First-principles data

We ran r2SCAN meta-GGA on hafnium oxide phosphate (space group Cmce, orthorhombic) and found that its shear modulus is 71.9 GPa, its Young's modulus is 189 GPa, its Poisson ratio is 0.31, its density is 5.50 g/cm³, its hydrostatic bulk modulus is 167 GPa and its universal anisotropy index is 0.73.
When Co(PF₆)₂ (space group P1̄, triclinic) is calculated with r2SCAN+U+rVV10, the hole mass (along a) is 22 m_e.
When MoFe₂Ge₃ (space group Pmc2₁, orthorhombic) is calculated with r2SCAN + SOC, the magnetic anisotropy constant is 0.19 MJ/m³, the magnetic anisotropy energy is 0.053 meV per magnetic atom, the magnetic anisotropy field is 0.84 T, the magnetic hardness parameter is 0.85, the bound on the energy product is 67 kJ/m³ and the spin magnetisation is 0.58 T.
When Rb₃NdTm₂Te₆ (space group C2/m, monoclinic) is calculated with r2SCAN+rVV10, the distance to the next valence band is 0.00 eV.
We ran r2SCAN meta-GGA on TiWMn₂ (space group P4/mmm, tetragonal) and found that its mean interband ε2 from 800 to 2500 nm is 18.
We ran r2SCAN meta-GGA on MnRhPtAl (space group I4̄m2, tetragonal) and found that its bulk modulus is 198 GPa.
We ran r2SCAN+rVV10 on GaSAt (space group P21/c) and found that its volume is 30.1 Å³/atom.
As measured, CuB2O4 (I-42d) has a refractive index of 1.75 (at 589 nm) and a size of the birefringence of 0.0031 (at 800 nm, 293 K, static birefringence at the 1.55 eV probe energy). When santarosaite (copper metaborate) is calculated with r2SCAN shifted to the HSE06 gap, the refractive index at long wavelengths is 1.77, the electronic permittivity is 3.12, the refractive index at 589 nm is 1.80, the birefringence at long wavelengths is 0.041, the birefringence at 589 nm is 0.052 and the Abbe number is 32.
We ran r2SCAN meta-GGA on Fe₃Ni (space group P4/mmm, tetragonal) (remark: elastically unstable) and found that its elastic constant (C11) is 191 GPa, its elastic constant (C12) is 225 GPa, its elastic constant (C13) is 149 GPa, its elastic constant (C33) is 237 GPa, its elastic constant (C44) is 99.4 GPa and its elastic constant (C66) is 93.4 GPa.
When Sc₃GeC (space group Pm3̄m, cubic) is calculated with r2SCAN meta-GGA, the reflectance (450 nm) is 41 %, the reflectance (550 nm) is 44 %, the reflectance (633 nm) is 44 % and the reflectance (650 nm) is 44 %.
When Y₆Ge₂Te₃Se (space group C2/m, monoclinic) is calculated with r2SCAN+rVV10, the reflectance (450 nm) is 31 %, the reflectance (550 nm) is 32 %, the reflectance (633 nm) is 35 % and the reflectance (650 nm) is 35 %.
When Sc4RuPd3 (space group P4/mmm) is calculated with r2SCAN meta-GGA, the theoretical band gap is 0.00 eV.
We ran r2SCAN meta-GGA on ScSn₂ (space group Cmcm, orthorhombic) and found that its energy of formation is -0.47 eV/atom.
We ran r2SCAN meta-GGA on Hf₂Pd₂Au₂InAl (space group P4̄m2, tetragonal) and found that its electrons per atom (filled shells, Hf 5d) is 3.0, its band centre from the Fermi level (filled shells, Hf 5d) is -3.04 eV, its electrons per atom (filled shells, Pd 4d) is 9.3, its band centre from the Fermi level (filled shells, Pd 4d) is -3.52 eV, its electrons per atom (filled shells, Au 5d) is 9.5 and its band centre from the Fermi level (filled shells, Au 5d) is -5.70 eV.
We ran r2SCAN meta-GGA on Sr₄PdZn₃ (space group Pmm2, orthorhombic) and found that its nearest neighbours (Pd–Zn) is 2.60 Å, its nearest neighbours (Zn–Zn) is 2.63 Å, its nearest neighbours (Sr–Pd) is 3.18 Å and its nearest neighbours (Sr–Zn) is 3.22 Å.
When ScPdAuSn (space group F-43m) is calculated with r2SCAN meta-GGA, the states at the Fermi level per eV per atom of its element (Sc 3d) is 0.66, the states at the Fermi level per eV per atom of its element (Pd 4d) is 0.18, the states at the Fermi level per eV per atom of its element (Au 5d) is 0.088, the states at the Fermi level per eV per atom of its element (Sn 5s) is 0.036 and the states at the Fermi level per eV per atom of its element (Sn 5p) is 0.30.